Simulation summary

When unstrained CdS (P63mc) is measured, the band gap is 2.45 eV (298 K). Within GW (G0W0@PBE), hexagonal CdS (+2.4% (0001) biaxial strain) is found to have a calculated band gap of 1.95 eV.
Within SevenNet-l3i5 (machine-learned potential), GeO8SiSn2 in Pmmm, #47 is found to have a K_0 of 210 GPa.
Sr2TiMnO6 (strontium titanium manganese oxide) in P4/mmm, #123 (lattice fixed to that of Ca2TiMnO6) was studied in DFT-PBEsol, where its avg. NN distance r_NN equals 2.028 angstrom and its mean Sr-site bond distance (CN = 12) equals 2.675 angstrom.
Within DFT-PBE, C3GeSi6 in Cm, #8 (+1% (001) biaxial strain) is found to have a calculated band gap of 0.00 eV.
scheelite-type NaO4Re (+2.4% (001) biaxial strain) was studied in r2SCAN+rVV10, where its CBM effective mass equals 3.84 m₀.
Within DFT-PBEsol, Mg2N4SiSn in I-4, #82 is found to have a directionally averaged hole effective mass (harmonic mean) of 1.062 m₀.
Within CHGNet 0.3.0 (machine-learned potential), CuO (copper oxide) in P4_2/mmc, #131 ((001) plane strained biaxially by -4.5%, remaining dimensions unchanged) is found to have an elastic strain energy of 35.30 meV/atom and a mean in-plane normal stress in the tension-positive convention of -13.22 GPa.
As measured, K3Sb (P63/mmc) at ambient pressure has a volume of 42.02 Å³/atom (diffraction). hexagonal K3Sb (2 GPa) was studied in vdW-DF2, where its average volume per atom equals 39.5 Å3/atom.
Measurements on K2PtC2 (P-3m1) find a = 5.094, c = 5.227 Å (4 K, neutron powder diffraction). K2PtC2 (potassium platinum carbide) in P-3m1, #164 was studied in DFT (r2SCAN), where its density ρ equals 4.161 g cm⁻³, its avg. NN distance r_NN equals 2.103 angstrom, its length of lattice vector a equals 5.134 angstrom, its lattice constant c equals 5.198 angstrom and its mean K-site bond distance (CN = 15) equals 3.533 angstrom.
C3Ge4Si7 in Imm2, #44 (2.5 GPa) was studied in DFT-PBEsol, where its length of lattice vector a equals 3.499 angstrom, its b-axis lattice constant equals 3.505 angstrom, its lattice constant c equals 35.29 angstrom, its density ρ equals 4.014 g cm⁻³, its avg. NN distance r_NN equals 2.119 angstrom and its min. Ge–1NN distance equals 2.287 angstrom.
Within CHGNet 0.3.0 (machine-learned potential), CNZr2 in P4/mmm, #123 (shear strain of +3.6% between the [110] and [001] directions) is found to have an elastic strain energy of 3.414 meV/atom and a tangential stress of 2.443 GPa.
Within PBE+D3(BJ), CdNSbSi in P3m1, #156 is found to have an average volume per atom of 20.9 Å3/atom.
YIn2N3 (yttrium indium nitride) in P-3m1, #164 was studied in DFT-PBEsol, where its average volume per atom equals 13.3 Å3/atom.
As measured, SZn (10-layer polytype, P63mc) at ambient pressure has a volume of 19.76 Å³/atom (diffraction). 10H-SZn in P6_3mc, #186 (3 GPa) was studied in Stillinger-Weber (force field), where its average volume per atom equals 19.2 Å3/atom.
Within PET-OMat-S (machine-learned potential), Pt2LiAg3H4 in C2 is found to have a heat of formation of -0.06 eV atom⁻¹.
Within PBE+D3, norsethite BaC2MgO6 in R-3m, #166 is found to have a directionally averaged hole effective mass (harmonic mean) of 1.906 m₀.
ZrNbN2 (zirconium niobium nitride) in P4/mmm, #123 was studied in rVV10, where its DOS near E_F (about ±0.2 eV) equals 0.477 states/eV per atom and its avg. Fermi velocity v_F equals 7.865 10⁵ m/s.
Ni2AgSn in Fm-3m was studied in DFT-PBE, where its DOS near E_F (about ±0.2 eV) equals 0.584 states/eV per atom, its avg. Fermi velocity v_F equals 6.029 10⁵ m/s, its Voigt–Reuss–Hill shear modulus equals 30.95 GPa, its Hill-averaged Young's modulus equals 86.22 GPa, its elastic constant C11 equals 144.5 GPa and its elastic constant C12 equals 128.8 GPa.
MnFe2Pd2Ni7 intermetallic in Pmm2, #25 (+1.6% [010] uniaxial strain, lateral dimensions fixed) was studied in DFT-PBE, where its avg. NN distance r_NN equals 2.540 angstrom, its min. Fe–1NN distance equals 2.470 angstrom and its distance from Fe to its farthest first-shell neighbor equals 2.636 angstrom.
VMn3N (vanadium manganese nitride) in Pm-3m, #221 was studied in SevenNet-l3i5 (machine-learned potential), where its longitudinal wave speed c_L in a polycrystal equals 6.279 km s⁻¹, its aggregate shear-wave velocity V_S equals 3.781 km s⁻¹ and its Debye temperature from elastic constants equals 574.5 K.
Pb3S2Se in I4/mmm was studied in PET-OMAD-S (machine-learned potential), where its elastic constant C44 equals 11.18 GPa, its ν (Hill average) equals 0.298, its longitudinal wave speed c_L in a polycrystal equals 3.235 km s⁻¹, its aggregate shear-wave velocity V_S equals 1.734 km s⁻¹ and its Debye temperature from elastic constants equals 193.0 K.
EuPt4In4 intermetallic in P6_3/mmc, #194 was studied in PBE+U, where its average volume per atom equals 21.4 Å3/atom.
AgPd in P3m1 (+2.4% biaxial strain in the (11-20) plane) was studied in MS2, where its calculated band gap equals 0.00 eV.
Within DFT (LDA), Cs2AuF4 in I4/mmm (+2.4% biaxial strain in the (001) plane) is found to have a DOS near E_F (about ±0.2 eV) of 0.323 states/eV per atom.
Within DFT-PBEsol, Hf4CrN5 (hafnium chromium nitride) in I4/m, #87 (-3% (001) biaxial strain) (remark: doubtful) is found to have a DOS near E_F (about ±0.2 eV) of 0.331 states/eV per atom, a maximum site-projected spin moment of 1.854 μ_B and an elastic strain energy of 48.04 meV/atom.
CoAuIn4 intermetallic in R-3m, #166 ((10-10) plane strained biaxially by +2.4%, remaining dimensions unchanged) was studied in DFT-PBE, where its DOS near E_F (about ±0.2 eV) equals 0.640 states/eV per atom, its elastic strain energy equals 11.57 meV/atom and its mean in-plane normal stress in the tension-positive convention equals 3.263 GPa.
Co2Cu3 intermetallic in R-3m, #166 was studied in DFT (r2SCAN), where its DOS near E_F (about ±0.2 eV) equals 0.553 states/eV per atom, its spin polarization near E_F equals -49.93 % and its maximum site-projected spin moment equals 1.958 μ_B.
Within vdW-DF2, RuCuAl in F-43m (-3% biaxial strain in the (111) plane) is found to have an elastic strain energy of 6.187 meV/atom and a mean in-plane normal stress in the tension-positive convention of -1.967 GPa.
Within WC, Sc2AlN3 (scandium aluminum nitride) in P-3m1, #164 (+2% [11-20] uniaxial strain) is found to have a calculated band gap of 0.19 eV.
KNaGa2Te4 (potassium sodium gallium telluride) in I422, #97 (+1% [110] uniaxial strain) was studied in DFT-PBEsol, where its lowest Γ-point phonon frequency excluding acoustic modes (imaginary reported as negative) equals 48.89 cm-1.
Within Stillinger-Weber (force field), ordered CdS0.5Se0.5 in R3m, #160 (+0.5% (0001) biaxial strain) (remark: without LO-TO splitting) is found to have a highest Γ-point phonon frequency of 361 cm-1.
As measured, Ba2BiO6Ta (R-3) has a band gap of 3.2 eV (film, 40 nm, optical absorption). cubic Ba2BiO6Ta in Fm-3m, #225 (-1% [001] uniaxial strain) was studied in HSE06@PBE, where its calculated band gap equals 3.83 eV.